| Formula | Space group | measured | Method | Remark | Result |
|---|---|---|---|---|---|
| Al1 Co3 Fe5 Nb3 | P3m1 | - | DFT (r2SCAN) | - | maximum local magnetic moment 2.59 μ_B; saturation magnetisation μ_0M_s 1.03 T; absolute value of the spin polarization at EF 10 %; energy advantage of parallel spin alignment over the best alternative arrangement 12 meV per magnetic atom |
| Fe7Ti5O18 | P1 | - | r²SCAN+U | - | maximum local magnetic moment 3.90 μ_B; saturation magnetisation μ_0M_s 0.15 T; energy advantage of parallel spin alignment over the best alternative arrangement -55 meV per magnetic atom |
| Mn3 O6 Pa1 | P1 | - | hybrid DFT (HSE06) | - | maximum local magnetic moment 4.23 μ_B; saturation magnetisation μ_0M_s 0.57 T; energy advantage of parallel spin alignment over the best alternative arrangement -35 meV per magnetic atom |
| Gd3 O6 Y1 | Ia-3 | - | DFT (r2SCAN) | - | maximum local magnetic moment 6.85 μ_B; saturation magnetisation μ_0M_s 0.00 T; energy advantage of parallel spin alignment over the best alternative arrangement -5 meV per magnetic atom |
| Fe6 Ge6 Na1 | Immm | - | DFT (r2SCAN) | - | maximum local magnetic moment 2.44 μ_B; saturation magnetisation μ_0M_s 0.00 T; absolute value of the spin polarization at EF 0.00 %; energy advantage of parallel spin alignment over the best alternative arrangement -33 meV per magnetic atom |
| O6 Si2 V1 | C2/c | - | r²SCAN+U | the magnetic order is undecided | maximum local magnetic moment 0.79 μ_B; saturation magnetisation μ_0M_s 0.11 T; energy advantage of parallel spin alignment over the best alternative arrangement 0.0 meV per magnetic atom |
| Ba2 Mn1 O6 Te1 | Fm-3m | ordered moment 4.34 μB (for Mn, 2.1 K, neutron powder diffraction) | hybrid DFT (HSE06) | - | maximum local magnetic moment 4.25 μ_B; saturation magnetisation μ_0M_s 0.00 T; energy advantage of parallel spin alignment over the best alternative arrangement -23 meV per magnetic atom |
| Ca1 Cr1 O7 P2 | P-1 | - | hybrid DFT (HSE06) | the magnetic order is undecided | maximum local magnetic moment 3.12 μ_B; saturation magnetisation μ_0M_s 0.00 T |
| Cd1 Mn1 Te3 Zn1 | Imm2 | - | r²SCAN+rVV10 | - | maximum local magnetic moment 4.32 μ_B; saturation magnetisation μ_0M_s 0.00 T; energy advantage of parallel spin alignment over the best alternative arrangement -63 meV per magnetic atom |
| Li3FeSi2O7 | P21 | - | DFT (r2SCAN) | - | maximum local magnetic moment 3.72 μ_B; saturation magnetisation μ_0M_s 0.00 T; energy advantage of parallel spin alignment over the best alternative arrangement -1 meV per magnetic atom |
| La4 Mg1 Mo2 O12 | P-1 | - | r²SCAN+U | - | maximum local magnetic moment 0.49 μ_B; saturation magnetisation μ_0M_s 0.00 T; energy advantage of parallel spin alignment over the best alternative arrangement -1 meV per magnetic atom |
| Ru1 Ta2 V1 | Fm-3m | - | DFT (r2SCAN) | - | maximum local magnetic moment 0.90 μ_B; saturation magnetisation μ_0M_s 0.15 T; absolute value of the spin polarization at EF 78 %; energy advantage of parallel spin alignment over the best alternative arrangement 24 meV per magnetic atom |